r2SCAN50+SOC gives monoclinic SrCa2PbSe4 (space group P2/m, monoclinic) a calculated band gap of 4.6 eV. HSE06 hybrid DFT gives orthorhombic CoMnB (space group Fmmm, orthorhombic) a calculated band gap of 0.0 eV. GLLB-SC predicts that monoclinic CaP3 (space group C2/m, monoclinic) has a calculated band gap of 1.1 eV. HSE06 hybrid DFT predicts that monoclinic MgAs2 (space group P2_1/m, monoclinic) has a calculated band gap of 0.0 eV. r2SCAN+SOC predicts that orthorhombic Ti3MoRu2 (space group Cmmm, orthorhombic) has a calculated band gap of 0.0 eV. DFT-LDA predicts that tetragonal MgZrN2 (space group I4_1/amd, tetragonal) (-3% biaxial strain in the (001) plane, other dimensions held) has a calculated band gap of 0.4 eV. HSE06 hybrid DFT predicts that tetragonal V5RhSi2 (space group P-4m2, tetragonal) has a calculated band gap of 0.0 eV. r2SCAN-L predicts that orthorhombic Mo3AlGa2Sb3 (space group Fmm2, orthorhombic) has a calculated band gap of 0.0 eV. HSE06 hybrid DFT predicts that NaO3 (space group P21) (at 10 GPa) has a calculated band gap of 0.0 eV. B3PW91 predicts that monoclinic CuHgGaTe3 (space group Cm, monoclinic) has a calculated band gap of 0.8 eV. HSE06 hybrid DFT gives tetragonal Sr2NbO4 (space group I4/mmm, tetragonal) (+1% uniaxial strain along [110]) a calculated band gap of 0.0 eV. When H2 (solid, P63/mmc) is measured, the band gap is 15.0 eV (solid molecular hydrogen). r2SCAN+D3(BJ) gives H (space group Pa-3) a calculated band gap of 10.2 eV. r2SCAN meta-GGA gives orthorhombic Zr2CoIr3In2 (space group C222, orthorhombic) (+1% biaxial strain in the (010) plane) a calculated band gap of 0.0 eV. DD-RSH-CAM gives tetragonal ZnAl2SiN4 (space group I-42m, tetragonal) (on the lattice of ZnAl2GeN4) a calculated band gap of 5.4 eV. HSEsol+SOC predicts that hexagonal NbTiB4 (space group P6/mmm, hexagonal) has a calculated band gap of 0.0 eV. PBEsol+DMFT gives hexagonal MnCuGa (space group P6_3/mmc, hexagonal) a calculated band gap of 0.0 eV. HSEsol gives orthorhombic VWMo2Si8 (space group Pmmm, orthorhombic) a calculated band gap of 0.0 eV. DFT-LDA predicts that orthorhombic SrInCuS3 (space group Cmcm, orthorhombic) (on the lattice of SrYCuS3) has a calculated band gap of 0.5 eV. r2SCAN+D3(BJ) predicts that TlHSe (space group P-1) has a calculated band gap of 0.8 eV. DFT-LDA gives tetragonal TiMo2 (space group P4/nmm, tetragonal) a calculated band gap of 0.0 eV. sX-LDA predicts that tetragonal TiNi2Al3 (space group P4/mmm, tetragonal) has a calculated band gap of 0.0 eV. B3LYP predicts that MgCN2 (space group P63/mmc) (-3.6% uniaxial strain along [1-100], other dimensions held) has a calculated band gap of 5.2 eV. DFT-LDA gives BaNi3Ga2 (space group P6/mmm) a calculated band gap of 0.0 eV. vdW-DF-cx predicts that trigonal Rh3NiGa2 (space group P-3m1, trigonal) (+2.25% shear strain between [0001] and [11-20]) has a calculated band gap of 0.0 eV. GAM predicts that rhombohedral HgZn4SSe4 (space group R3m, rhombohedral) has a calculated band gap of 0.3 eV. DD-RSH-CAM+SOC predicts that rhombohedral Pb2Cd2S3Se (space group R-3m, rhombohedral) has a calculated band gap of 0.8 eV. optPBE-vdW gives Hf2TaAlC4 (space group Pmmm) a calculated band gap of 0.0 eV. r2SCAN+D3(BJ)-ATM predicts that tetragonal K2TlInCl8 (space group I-4, tetragonal) (at 3 GPa) has a calculated band gap of 3.1 eV. As measured, unstrained MgSe (zincblende, F-43m) has a band gap of 4.0 eV. DFT (PBEsol) predicts that zinc blende MgSe (+1.2% biaxial strain in the (111) plane) has a calculated band gap of 2.4 eV. GW (G₀W₀@HSE06) gives orthorhombic KNaAu2Te2 (space group Amm2, orthorhombic) a calculated band gap of 2.6 eV. DD-PBE0 predicts that monoclinic Ag2CdSiSe3Te (space group Cm, monoclinic) (+3% biaxial strain in the (100) plane, other dimensions held) has a calculated band gap of 0.9 eV. As measured, Sr2Sb2O7 (Imma) has a band gap of 4.3 eV (orthorhombic, powder, UV-vis diffuse reflectance). DD-RSH-CAM gives Sr2Sb2O7 weberite a calculated band gap of 5.1 eV.